Calculated properties

Task: estimate the r2SCAN result for K3AuO (potassium auride oxide) [Pm-3m, cubic].
Answer: V/N 28 Å3/atom
Experiment gives it a volume of 28.78 Å³/atom (diffraction).

Q: What does r2SCAN give for VFe [Fd-3m]?
A: The net spin moment is 0.5 μB/atom.
Measurements on VFe (CuZn type, Pm-3m) find a saturation moment per atom of 0.49 μB (0 K, ordered state).